Formula & Symmetry & System & experiment & Method & Remark & Result \\
\hline
Co7Cu & Fm-3m, cubic & - & - & DFT (r2SCAN) & - & computed energy gap 0.00 eV \\
Sc4BiSe3 & I4/mmm, tetragonal & - & - & SevenNet-0 (machine-learned potential) & - & mean atomic volume 22.8 Å3/atom \\
K2UBr6 & Fm-3m & - & - & TM & doubtful & density of states within about 0.2 eV of the Fermi energy 1.042 states/eV per atom; spin polarisation in the vicinity of the Fermi level 100 % \\
Cd5Zn2S6Se & R3m, rhombohedral & uniaxial strain ε = -2% along [0001] & - & DFT (r2SCAN) & - & electron effective mass m* 0.16 m₀ \\
ZrCo5 & F-43m, cubic & - & - & hybrid DFT (HSE06) & doubtful: the run may have ended in a false, metastable or unconverged electronic or spin state & magnetic moment 1.36 Bohr magnetons per atom \\
Pb3Si13 & R3m, rhombohedral & uniaxial strain ε = +3% along [0001] & - & PET-OMAD-S (machine-learned potential) & - & mean atomic volume 23.5 Å3/atom \\
Ir7Pt & Fmm2 & +3% uniaxial strain along [001] & - & PET-OMAD-S (machine-learned potential) & - & mean atomic volume 14.4 Å3/atom \\
CsBaBi & P4/nmm, tetragonal & under 3 GPa pressure & - & DFT (PBEsol) & - & bulk elastic modulus 23 GPa \\
Sn4PbHgSe6 & C2/m & - & - & DFT (PBEsol) & - & formation energy per atom -0.39 eV per atom \\
anti-CdI2-type Ti2O & P-3m1 & -3% uniaxial strain along [1-100], other dimensions held & - & PBEsol+DMFT & - & computed energy gap 0.00 eV \\
LiZrNiIn & P4222, tetragonal & - & - & HISS+SOC & - & computed energy gap 0.00 eV \\
OsO2F4 & P61, hexagonal & +1.5% equibiaxial strain in (0001) & - & r²SCAN+D3(BJ) & - & computed min. direct gap 2.431 eV \\
O & I4/mmm & at 6 GPa & - & HSE06+D3(BJ) & - & computed energy gap 0.00 eV \\
Gd2Rh3Al & R-3m, rhombohedral & under 7.5 GPa pressure & - & PBEsol+U+SOC & - & computed energy gap 0.00 eV \\
Sr3MgFe2O9 & P-3m1, trigonal & (0001) biaxial strain, ε∥ = -4.5%, ε⊥ = 0 & - & DFT (r2SCAN) & - & magnetic moment 0.00 Bohr magnetons per atom \\
EuCoGe3 & I4mm, tetragonal & - & - & DFT (PBEsol) & - & maximum local spin moment 6.442 Bohr magnetons \\
KYbSe2 & P63/mmc, hexagonal & - & KYbSe2 (R-3m): volume = 27.68 Å³/atom (293 K, diffraction) & PET-OMat-S (machine-learned potential) & - & mean atomic volume 28.7 Å3/atom \\
pyrochlore Lu2V2O7 & - & ferromagnetic & Lu2V2O7 (pyrochlore, Fd-3m): saturation moment per atom = 0.169 μB (4.2 K) & r²SCAN+rVV10 & - & magnetic moment 0.18 Bohr magnetons per atom \\
anti-Ruddlesden–Popper Ca4Bi2O & - & shear strain of +3.6% between the [001] and [100] directions & - & hybrid DFT (HSE06) & - & computed min. direct gap 1.806 eV; orientationally averaged effective hole mass (harmonic average) 0.224 m₀; total energy per atom referenced to zero strain 2.937 meV per atom; shear component of the stress tensor 0.975 GPa \\
Cr8Al & I4/mmm & - & - & DFT (r2SCAN) & - & a-axis length 8.566 Å; unit-cell edge length c 2.829 Å; density ρ 7.087 g cm⁻³; ⟨dNN⟩ 2.405 Å; shortest Cr nearest-neighbour distance 2.316 Å; distance from chromium to the furthest atom in its first coordination sphere 2.986 Å \\
MgBe3Se4 & P-43m, cubic & - & - & PET-OMAD-S (machine-learned potential) & - & lowest optical-branch frequency at the BZ center (negative for an imaginary mode) 105.9 cm^-1 \\
C2H8FN4O4P & Cc & -1.5% uniaxial strain along [001] & unstrained C2H8FN4O4P (Cc): volume = 9.40 Å³/atom (120 K, diffraction) & HSE06+D3 & - & mean atomic volume 9.2 Å3/atom \\
TaRh & P4/mmm, tetragonal & - & - & DFT (r2SCAN) & - & density of states within about 0.2 eV of the Fermi energy 0.717 states/eV per atom; Fermi velocity averaged over the Fermi surface 6.582 10⁵ m/s \\
Ag12In3Sn & P4/mmm, tetragonal & - & - & optB88-vdW & doubtful: it includes the strain energy of another functional's geometry & formation energy per atom -0.01 eV per atom \\